Calculated properties

Compound	Space group	System	Functional	Result	measured
SrCu$_2$S$_2$ (strontium copper sulfide)	I4/mmm, No. 139	-	r2SCAN	density 5.201 g/cm³; mean distance to the nearest neighbour 2.540 Å; lattice constant a 3.772 Å; lattice constant c 12.51 Å; mean distance from the Sr site to its 8 nearest neighbours 3.143 Å	-
Nb$_2$O$_5$ (niobium oxide)	Pbam, No. 55	+1% [010] uniaxial strain	r2SCAN	volume 17.1 Å³ per atom	unstrained Nb2O5 (C2/c): volume 11.91 Å³/atom (diffraction)